Calculated properties

According to DFT-PBEsol, Sr4AsSe2I (space group P2/m) has a polycrystalline transverse sound velocity of 2.280 km s⁻¹ and a θD^el of 237.8 K.
According to r²SCANh, Cs2KRbAg2Sb2 (space group Pm) has a calculated energy band gap of 1.96 eV.
At the DFT-HSE06 level, Ca2HgP2 (space group I4/mmm, No. 139) (same cell size and shape as Sr2HgP2) shows a calculated minimum direct band gap of 1.814 eV.
According to AM05, LaZnAl (space group C2/m, No. 12) has a density of electronic states g(E) within roughly 0.2 eV on either side of the Fermi level of 0.741 states/eV per atom.
At the TASK level, In3PSb2 (space group P3m1, No. 156) shows a density of electronic states g(E) within roughly 0.2 eV on either side of the Fermi level of 0.021 states/eV per atom.
At the MS-PBEl level, Ga4AsSb3 (space group Amm2) (remark: doubtful: so small a gap may close between the k-points) shows a calculated energy band gap of 0.02 eV. As measured, GaAs0.25Sb0.75 (alloy, F-43m) has a band gap of 0.68 eV (polycrystal, 300 K, optical).
At the DFT-r2SCAN level, TiPt2Se3Te3 (space group P3m1, No. 156) shows a density of electronic states g(E) within roughly 0.2 eV on either side of the Fermi level of 0.258 states/eV per atom.
According to PET-OMat-S (machine-learned potential), Sc3Co2Zn (space group P4/mmm, No. 123) has an atomic volume of 16.4 Å3/atom.
According to r²SCAN0, Al2NP (space group Pmn21) (+3% biaxial strain in the (001) plane, other dimensions held) has a calculated minimum direct band gap of 1.867 eV.
According to DFT-HSE06, Ga2Al3P3N2 (space group R3m, No. 160) has an atomic volume of 16.3 Å3/atom.
At the WC level, KCl2 (space group I4/mmm) shows an atomic volume of 31.6 Å3/atom.
At the DFT-r2SCAN level, calcium orthostannate (Ca2SnO4) (space group Pbam, No. 55) (under an applied pressure of 3 GPa) shows an atomic volume of 12.7 Å3/atom. Measurements on Ca2SnO4 (Pbam) at ambient pressure find a volume of 13.02 Å³/atom (diffraction).
According to DFT-r2SCAN, Al3InAs4 (space group P-43m, No. 215) (under an applied pressure of 6 GPa) has a lowest ω_opt(Γ) (< 0 if imaginary) of 65.34 cm⁻¹, an orientationally averaged electronic relative permittivity εr,∞ of 8.663, a mean long-wavelength refractive index of 2.943 and an optical birefringence (extraordinary minus ordinary) of 0.000.
At the DFT-r2SCAN level, Ta4W (space group I4/m, No. 87) shows an atomic volume of 17.6 Å3/atom.
According to DD-r²SCANH, RbK2TeF (space group P4/mmm, No. 123) has a calculated minimum direct band gap of 4.149 eV.
At the DFT-HSE06 level, Ru2PtNi (space group Pmmm) shows a mean Fermi speed of 5.422 10⁵ m/s.
According to rMGGAC, WV2B6 (space group P6/mmm, No. 191) has a calculated energy band gap of 0.00 eV.
According to r²SCAN-L, Sc2CdO4 (space group R3m, No. 160) has a calculated energy band gap of 2.40 eV.
At the RPA@r²SCAN level, Mg2ZrLi (space group P4/mmm, No. 123) (remark: doubtful: it includes the strain energy of another functional's geometry) shows a formation enthalpy of 0.02 eV atom⁻¹.
According to AM05, B8 magnesium telluride (+1.5% biaxial strain parallel to (11-20)) (remark: without LO-TO splitting) has a highest phonon wavenumber at q = 0 (without LO–TO splitting) of 297 cm⁻¹.
According to LAK, BaLa3Pd (space group Pm-3m, No. 221) (same cell size and shape as BaSr3Pd) has a density of electronic states g(E) within roughly 0.2 eV on either side of the Fermi level of 2.187 states/eV per atom.
According to DFT-r2SCAN, RbKSb2S4 (space group C2, No. 5) (-0.8% biaxial strain parallel to (001)) has an atomic volume of 31.2 Å3/atom.
At the DFT-HSE06 level, TaNbCu2Si4 (space group P4mm, No. 99) shows an atomic volume of 13.9 Å3/atom.
According to RS-DDH, Sr3CaO4 (space group Pm-3m, No. 221) (+1% strain along the [001] axis, no transverse cell relaxation) has a calculated energy band gap of 5.62 eV.